Simulation summary

| formula | space group | system | theory | remark | result | measured |
|---|---|---|---|---|---|---|
| Zr-V-Cu-Ga compound ZrVCu2Ga4 | P4mm | +3% strain along [100], no Poisson relaxation | GGA-PBEsol | - | density of states within about 0.2 eV of the Fermi energy 0.550 states/eV per atom; strain-induced change in total energy 8.278 meV atom⁻¹; uniaxial tensile stress (negative in compression) 5.762 GPa | - |
| titanium oxide Ti6O | P-31m | - | r2SCAN-L | - | density of states within about 0.2 eV of the Fermi energy 0.738 states/eV per atom | - |
| Zr3S3Se2Te | P3m1 | - | MS1 | - | density of states within about 0.2 eV of the Fermi energy 0.184 states/eV per atom | - |
| hafnium titanium tantalum nitride HfTi2Ta2N5 | R-3m | using the HfTi2Mo2N5 cell parameters | GGA-PBEsol | doubtful | density of states within about 0.2 eV of the Fermi energy 0.352 states/eV per atom | - |
| Ba-Ca-Cu-Ga compound BaCa2Cu2Ga2 | R-3m | - | GGA-PBEsol | - | density of states within about 0.2 eV of the Fermi energy 0.768 states/eV per atom | - |
| Mg-La-Au-Ga compound Mg2LaAu2Ga2 | R-3m | using the Mg2HfAu2Ga2 cell parameters | SCAN+rVV10 | - | density of states within about 0.2 eV of the Fermi energy 0.479 states/eV per atom | - |
| CaMgCo4 | F-43m | -0.75% uniaxial strain along [001] | r2SCAN+rVV10 | - | density of states within about 0.2 eV of the Fermi energy 0.768 states/eV per atom; spin polarization near the Fermi level -71.98 %; maximum atom-resolved spin moment 1.707 μ_B | - |
| PuSi3 | Pm-3m | - | HISS | not the ground state; doubtful | density of states within about 0.2 eV of the Fermi energy 0.372 states/eV per atom; polycrystalline shear modulus in the Voigt-Reuss-Hill approximation 103.4 GPa; VRH-averaged elastic modulus E 231.2 GPa; elastic tensor component C11 191.3 GPa; elastic tensor component C12 55.56 GPa; elastic tensor component C44 137.2 GPa | - |
| Au-Pd-Co-Sn compound AuPd2CoSn2 | P3m1 | - | AM05 | - | density of states within about 0.2 eV of the Fermi energy 0.596 states/eV per atom | - |
| Ta-Ir-Co compound Ta2Ir5Co | Amm2 | +1% biaxial strain in (001), no Poisson relaxation | GGA-PBEsol | - | density of states within about 0.2 eV of the Fermi energy 0.477 states/eV per atom; strain-induced change in total energy 6.977 meV atom⁻¹; half-trace of the in-plane stress tensor (compression negative) 7.800 GPa | - |
| CaMg6Pr | P-6m2 | - | GGA-PBEsol | doubtful | density of states within about 0.2 eV of the Fermi energy 2.047 states/eV per atom | - |
| uranium digermanide | Cmmm | - | PBEsol+SOC | - | density of states within about 0.2 eV of the Fermi energy 1.757 states/eV per atom; maximum atom-resolved spin moment 1.273 μ_B; largest orbital moment magnitude on any atom 1.436 μ_B | ordered moment = 1.48 μB (orthorhombic, for U) |
| L12 Cu3Ag | Pm-3m | - | LDA | - | density of states within about 0.2 eV of the Fermi energy 0.339 states/eV per atom; Fermi-surface average of v_F 8.788 10⁵ m/s | - |
| titanium tantalum carbide Ti2TaC | P63/mmc | 5 GPa | GGA-PBEsol | - | density of states within about 0.2 eV of the Fermi energy 0.888 states/eV per atom | - |
| silver copper iodide AgCu2I4 | P-42m | biaxial ε_∥ = +2%, (110) plane | vdW-DF3-opt2 | - | density of states within about 0.2 eV of the Fermi energy 0.793 states/eV per atom | - |
| Cu3Ge | Pm-3m | - | LDA | - | density of states within about 0.2 eV of the Fermi energy 0.310 states/eV per atom; Fermi-surface average of v_F 9.911 10⁵ m/s | - |
| GePtS2Te2 | P-3m1 | - | rev-vdW-DF2 | - | density of states within about 0.2 eV of the Fermi energy 0.620 states/eV per atom | - |
| CaNi2GeSi | P4/nmm | using the CaPt2GeSi cell parameters | rVV10 | - | density of states within about 0.2 eV of the Fermi energy 0.679 states/eV per atom | - |
| iridium silicide IrSi2 | C2/m | - | r²SCAN | - | density of states within about 0.2 eV of the Fermi energy 0.284 states/eV per atom | - |
| Ag-Al compound Ag7Al | Fmmm | +4.5% shear, axes [010] and [100] | r²SCAN | - | density of states within about 0.2 eV of the Fermi energy 0.271 states/eV per atom; strain-induced change in total energy 5.389 meV atom⁻¹; stress in shear 2.309 GPa | - |
| Cu-Au-Sn compound Cu2AuSn | R3m | 2.5 GPa | HSE | - | density of states within about 0.2 eV of the Fermi energy 0.185 states/eV per atom | - |
| B2 zinc(II) oxide | - | - | revTPSS | - | density of states within about 0.2 eV of the Fermi energy 0.277 states/eV per atom; Fermi-surface average of v_F 1.488 10⁵ m/s | - |
| SrAu2Zn2 | P4/nmm | on the lattice of SrAu2Al2 | r²SCAN | - | density of states within about 0.2 eV of the Fermi energy 0.421 states/eV per atom | - |
| LaGe | P63/mmc | started as wurtzite | r²SCAN | - | density of states within about 0.2 eV of the Fermi energy 1.500 states/eV per atom; energy difference ΔE with respect to the Cmcm phase 555.8 meV atom⁻¹ | - |